Simulation summary

PET-OMAD-S (machine-learned potential) run on Be₂SrPAs [No. 107] finished: volume = 17.1 Å³/atom
SevenNet-l3i5 (machine-learned potential) run on PtB [P-3m1] finished: volume = 11.3 Å³/atom; vs measured: PtB (P63/mmc): volume 9.91 Å³/atom (diffraction)